Simulation summary

Task: estimate the r²SCAN result for orthorhombic Y2GeO5 in Cmc2_1, No. 36 (on the lattice of Bi2GeO5).
Answer: lowest zone-centre optic mode frequency (negative when imaginary) 57.59 cm⁻¹, mean electronic dielectric constant ε_∞ 3.558 and zero-frequency electronic refractive index (directional average) 1.886
In experiments on unstrained Y2GeO5 (phase not stated), the refractive index is 1.848.

Task: estimate the r²SCAN result for tetragonal ordered ZnS0.8Te0.2 in I-4, No. 82.
Answer: electron effective mass 0.17 m_0

Task: estimate the HSE result for rhombohedral GaIn3Ge4O14 in R-3m, No. 166 (remark: doubtful: the cell and its end members may not have kept one structure).
Answer: ΔE_mix vs. Fd-3m In2Ge2O7 and Fd-3m Ga2Ge2O7 -5.839 meV per atom

Q: What does r2SCAN+SOC give for LaYV2O8 in I-4m2 (at 3 GPa)?
A: The volume is 13.9 Å³/atom.

Q: What does GGA-PBEsol give for tetragonal PdRuTi4 in P4/mmm, No. 123 (-3% biaxial strain in the (001) plane) (remark: without LO-TO splitting)?
A: The highest Γ-point phonon frequency is 330 cm⁻¹.

Task: estimate the LAK result for hexagonal MoTi3N4 in P-6m2, No. 187.
Answer: theoretical band-gap energy 0.00 eV

Task: estimate the GGA-PBEsol result for Rh5Al in P4/mmm (remark: doubtful).
Answer: free-carrier plasma energy in the c direction 4.779 eV

Task: estimate the HSE result for hexagonal Zr3C2Si in P6_3/mmc, No. 194.
Answer: theoretical band-gap energy 0.00 eV

Q: What does PET-MAD-S 1.6 (machine-learned potential) give for hexagonal PtMo in P-6m2, No. 187?
A: The volume is 15.3 Å³/atom.

Task: estimate the AK13 result for trigonal In2Cu3ScO6 in P-3m1, No. 164.
Answer: mean electronic dielectric constant ε_∞ 4.842 and zero-frequency electronic refractive index (directional average) 2.201

Task: estimate the optPBE-vdW result for KCdSbCl6 in P312.
Answer: G_Hill 6.43 GPa, Young's modulus (Voigt–Reuss–Hill average) 17.35 GPa, C11 35.05 GPa, C12 21.20 GPa and C13 13.91 GPa

Q: What does GGA-PBEsol give for Ni3Zn2Al in Cmmm?
A: The Debye temperature from elastic constants is 437.8 K.

Task: estimate the r2SCAN+D3(BJ) result for monoclinic TaBiSrBaO6 in Cm, No. 8.
Answer: theoretical band-gap energy 2.84 eV

Q: What does r2SCAN+D4+SOC give for Ca3NAs in P63/mmc?
A: The volume is 21.8 Å³/atom.
Experimentally, Ca3NAs (Pnma) has a volume of 21.54 Å³/atom (diffraction).

Q: What does r²SCAN give for cubic Sc2CaO4 in Fd-3m, No. 227?
A: The theoretical band-gap energy is 4.31 eV.

Task: estimate the HSE result for tetragonal CrV2Ti in P4/mmm, No. 123.
Answer: lowest zone-centre optic mode frequency (negative when imaginary) 109.7 cm⁻¹